1. InGa3As4 in Amm2: GFN1-xTB (tight binding) lowest optical-branch frequency at the BZ center (negative for an imaginary mode) 20.23 cm^-1
2. GeSi4C5 in Cm, +4.5% (100) biaxial strain: DFT-PBEsol average volume per atom 11.4 Å^3/atom
3. W3MoGeSi7 in Amm2, -1.5% biaxial strain in the (010) plane: DFT-r2SCAN lattice parameter along the a axis 3.176 Å, lattice parameter b 6.506 Å, unit-cell edge length c 15.47 Å, mass density 9.526 g/cm³, mean nearest-neighbor separation 2.556 Å, shortest center-to-vertex distance in the Ge coordination polyhedron 2.583 Å
4. PbGe9 in Imm2, uniaxially strained by -1.5% along [100]: DFT-PBE lattice parameter along the a axis 4.092 Å, lattice parameter b 20.88 Å, unit-cell edge length c 5.950 Å, mass density 5.625 g/cm³, mean nearest-neighbor separation 2.522 Å, shortest center-to-vertex distance in the Pb coordination polyhedron 2.702 Å
5. YbZrWO6 in P4mm: DFT-PBEsol average volume per atom 13.5 Å^3/atom
6. Mg3Zn5S8 in Pm, (100)-plane biaxial strain: +2%, cell clamped out of plane: DFT (LDA) hole eff. mass (directional harmonic avg.) 0.500 m_0, energy difference ΔE with respect to the unstrained lattice 7.690 meV per atom, half-trace of the in-plane stress tensor (compression negative) 3.166 GPa
7. InGaTe2, sheet: HSE06@PBE ionization potential 5.71 eV
8. Al6PAs5 in Pm, -3% (001) biaxial strain: DFT (LDA) theoretical smallest direct gap 1.037 eV
9. Na3PaF8 in I4/mmm, +2.4% uniaxial strain along [001]: DFT-PBEsol theoretical smallest direct gap 4.425 eV
10. GeSn3S5Se3 in Pm, +1.6% (001) biaxial strain: PET-MAD-S 1.6+D3(BJ) (machine-learned potential) energy difference ΔE with respect to the unstrained lattice 5.552 meV per atom, half-trace of the in-plane stress tensor (compression negative) 2.342 GPa
11. Ba2SrSn3O9 in P4/mmm: DFT-PBE average volume per atom 14.3 Å^3/atom
12. In2GaAlN4 in Aem2: SevenNet-0 (machine-learned potential) E − E(I-4 ordering) 5.861 meV per atom
13. manganese distannide in I4/mcm, -0.75% (100) biaxial strain: DFT-PBEsol (remark: doubtful) energy difference ΔE with respect to the unstrained lattice 1.542 meV per atom
14. InGa3Se3S in P3m1, +3% uniaxial strain along [1-100]: vdW-DF2 average volume per atom 29.4 Å^3/atom
15. titanium orthosilicate in P-6m2: DFT (LDA) average volume per atom 20.1 Å^3/atom
16. cubic indium(III) phosphide in F-43m, +1.2% shear deformation between [110] and [001]: GFN1-xTB (tight binding) (remark: without LO-TO splitting) highest Γ-point phonon frequency 334 cm^-1 [measured: unstrained InP (zinc blende (B3), F-43m): highest zone-centre phonon = 306.9 cm⁻¹ (confocal micro-Raman)]
17. Al2AsP in P-4m2, uniaxially strained by -1% along [110]: DFT-PBE lowest optical-branch frequency at the BZ center (negative for an imaginary mode) 119.9 cm^-1, average high-frequency dielectric constant 8.789
18. Co4TiGe in P-6m2: MACE-MPA-0 (machine-learned potential) Voigt–Reuss–Hill shear modulus 48.90 GPa, polycrystalline Young's modulus (Hill) 135.6 GPa, C11 302.9 GPa, C12 170.6 GPa, C13 121.6 GPa, C33 355.7 GPa
19. zinc metasilicate in Ibam, initial structure: C2/c: DFT-r2SCAN enthalpy of formation -2.44 eV/atom [measured: ZnSiO3 (phase not stated): formation enthalpy = -1260 kJ/mol, or -2.612 eV/atom (298 K)]
20. CeZn5 in P6/mmm, +2.4% (11-20) biaxial strain: DFT (LDA) largest on-site spin moment 0.582 μB
21. InGa5N6 in Cm, uniaxially strained by +3% along [100], zero transverse strain: DFT-PBEsol theoretical E_g 0.99 eV
22. Ge3Si3N8 in Imm2: DFT-HSE06 theoretical smallest direct gap 3.334 eV
23. TiSiC2 in Cm, +1.2% (001) biaxial strain: DFT-PBE average volume per atom 12.0 Å^3/atom
24. TiWCN in R3m: r²SCAN+rVV10 density of states within about 0.2 eV of the Fermi energy 0.319 states/eV per atom, mean Fermi speed 6.452 10⁵ m/s
25. titania (anatase), uniaxially strained by -2.25% along [001]: GFN1-xTB (tight binding) energy difference ΔE with respect to the unstrained lattice 1.207 meV per atom, uniaxial stress σ (positive in tension) -1.700 GPa
26. CoNiCu2 in Pmm2: DFT-PBE density of states within about 0.2 eV of the Fermi energy 0.981 states/eV per atom, mean Fermi speed 2.616 10⁵ m/s, DOS spin polarization near E_F -60.80 %, largest on-site spin moment 1.661 μB
27. Ba2SbTaO6 in P4/mmm: DFT-PBE enthalpy of formation -2.47 eV/atom
28. CoAu2Ag in Pmm2, +1% (001) biaxial strain: DFT-PBE theoretical E_g 0.00 eV
29. Sr2CrN3 in P-1, at 6 GPa: DFT-PBEsol (remark: doubtful) hole eff. mass (directional harmonic avg.) 1.472 m_0
30. La4P2Te3 in P-6m2: DFT-PBEsol average volume per atom 34.3 Å^3/atom
31. GeSiO4 in Cmmm, uniaxially strained by +1.2% along [001]: rigid-ion Morse (force field) average volume per atom 8.9 Å^3/atom
32. Sc4YN5 in R-3m: SevenNet-l3i5+D3(BJ) (machine-learned potential) average volume per atom 11.8 Å^3/atom